Formula & Symmetry & Case & Functional & Remark & Incompressibility [GPa] & measured \\
\hline
cubic BaNbO$_{3}$ & - & - & r2SCAN meta-GGA & doubtful: two programs disagree under PBEsol & 185 & - \\
TiPtSi2 & Pmmm & - & PET-OMat-S (machine-learned potential) & doubtful: it relaxed to a cell whose proportions differ from the given one's by over 8% & 151 & - \\
trigonal ordered Cd$_{0.5}$Zn$_{0.5}$S & P3m1 & - & DFT (PBEsol) & - & 67 & - \\
cubic Ge$_{3}$As$_{4}$ & P$\bar{4}$3m & - & DFT-LDA & - & 56 & - \\
cubic Pr & Fm$\bar{3}$m & - & MACE-MPA-0 (machine-learned potential) & - & 31 & Pr (P63/mmc): bulk modulus 30.6 GPa \\
tetragonal ordered Cd$_{0.8}$Hg$_{0.2}$Se & I$\bar{4}$ & - & DFT (PBE) & - & 46 & - \\
tetragonal Fe$_{5}$CoPtNi intermetallic & P4/mmm & - & MACE-MPA-0 (machine-learned potential) & - & 170 & - \\
cubic PdTe$_{2}$ (palladium telluride) & Pa$\bar{3}$ & - & DFT-LDA & - & 101 & PdTe2 (trigonal CdI2 type, P-3m1): bulk modulus 102 GPa (high-pressure X-ray diffraction) \\
monoclinic B$_{2}$NP & C2/m & - & PBE+D3(BJ) & - & 96 & - \\
α-Ta & - & - & optB88-vdW & - & 197 & bulk modulus 194 GPa (bcc, ultrasonic measurement) \\
rhombohedral Li$_{2}$Mg$_{2}$NP & R3m & - & SevenNet-0 (machine-learned potential) & - & 81 & - \\
ZnHgSeTe & P3m1 & on the lattice of CdHgSeTe & r2SCAN meta-GGA & - & 28 & - \\
TaMoC2 & P4/mmm & on the lattice of ZrTaC2 & SevenNet-0 (machine-learned potential) & - & 199 & - \\
rhombohedral YAlN$_{2}$ (yttrium aluminum nitride) & R3m & - & DFT (PBE) & - & 126 & - \\
orthorhombic ZrGeO$_{4}$ & Cmmm & - & DFT (PBE) & - & 198 & ZrGeO4 (I41/a): bulk modulus 238 GPa \\
griceite (LiF) & - & - & DFT (PBEsol) & - & 75 & bulk modulus 69.58 GPa (NaCl structure, 298 K, from single-crystal elastic constants) \\
tetragonal Be$_{12}$Ta intermetallic & I4/mmm & - & DFT (PBE) & - & 138 & - \\
rhombohedral ZnHgAsBr & R3m & - & PET-OMAD-S (machine-learned potential) & - & 39 & - \\
tetragonal GaSb (gallium antimonide) & I$\bar{4}$m2 & - & PET-OMat-S (machine-learned potential) & - & 50 & GaSb (cubic, F-43m): bulk modulus 56.35 GPa (298 K) \\
tetragonal SiZrCN & P4/mmm & - & DFT (PBEsol) & - & 219 & - \\
monoclinic Cr$_{3}$Fe$_{3}$GaBi intermetallic & Pm & - & PET-OMat-S (machine-learned potential) & - & 83 & - \\
trigonal TiMoN$_{2}$ (titanium molybdenum nitride) & P$\bar{3}$m1 & - & PET-OMAD-S (machine-learned potential) & - & 305 & - \\
NbVN2 & Pmm2 & - & DFT (PBE) & - & 312 & - \\
trigonal Sc$_{5}$InN$_{6}$ (scandium indium nitride) & P$\bar{3}$m1 & - & DFT (PBEsol) & - & 208 & - \\
CdZn3SeTe3 & Pmm2 & - & MACE-MPA-0 (machine-learned potential) & - & 45 & - \\
tetragonal ordered Mg$_{0.5}$Hg$_{0.5}$S & P$\bar{4}$m2 & - & DFT (PBEsol) & - & 59 & - \\
ε-InSe & P$\bar{6}$m2 & - & revPBE+D3 & - & 34 & InSe (γ, R3m): bulk modulus 24 GPa (single crystal, single-crystal XRD) \\
tetragonal Ga$_{2}$AlP$_{3}$ (gallium aluminum phosphide) & I$\bar{4}$m2 & - & r2SCAN meta-GGA & - & 89 & - \\
MgZnO2 & R-3m & - & PET-OMAD-S (machine-learned potential) & - & 175 & - \\
orthorhombic Ga$_{3}$Al$_{3}$P$_{4}$As$_{2}$ & Pmm2 & - & PET-OMat-S (machine-learned potential) & - & 73 & - \\
LiMgAs & P4/nmm & on the lattice of LiMgSb & DFT (PBEsol) & - & 19 & - \\
hcp Al & P6$_{3}$/mmc & initial structure: hcp & r2SCAN meta-GGA & - & 89 & Al (Fm-3m): bulk modulus 70 GPa (approximate) \\